* tetragonal TiCrCo2 in P4/mmm, No. 123: r2SCAN meta-GGA volume 12 Å³ per atom
* orthorhombic germania in Pna2_1, No. 33: r²SCAN shifted to the HSE06 gap refractive index at long wavelengths 1.61, electronic permittivity 2.60, refractive index at 589 nm 1.63, birefringence at long wavelengths 0.020, birefringence at 589 nm 0.020, Abbe number 52 [experiment: GeO2 (P42/mnm): electronic permittivity = 4.4 (along c); GeO2 (amorphous): refractive index = 1.6; GeO2 (hexagonal, P3121): size of the birefringence = 0.04]
* tetragonal ZrCo2Pt in P4/mmm, No. 123: r2SCAN meta-GGA Curie temperature 430 K, mean field temperature 672 K, Curie Weiss temperature 672 K, magnon bandwidth 685 meV
* tetragonal Sc4Pd5Cu in P4/mmm, No. 123: r2SCAN meta-GGA formation energy -0.8 eV per atom
* monoclinic Sc3GaO in C2/m, No. 12: r2SCAN meta-GGA electrons outside the atoms per formula unit 0.23
* C13H9CuN3O3S2 in P-1: r²SCAN+rVV10 magnetisation 0.035 T
* orthorhombic CoTa2S5 in Cmcm, No. 63: r²SCAN+rVV10 net magnetic moment 0.0 μB per atom
* tetragonal NbV2Rh3 in P4/mmm, No. 123: r2SCAN meta-GGA field gradient Vzz (Nb) -3.86 ×10²¹ V/m², field gradient's asymmetry (Nb) 0.00, quadrupole coupling size (Nb) 29.9 MHz, highest NQR line (Nb) 4.98 MHz, field gradient Vzz (V) 1.04 ×10²¹ V/m², field gradient's asymmetry (V) 0.00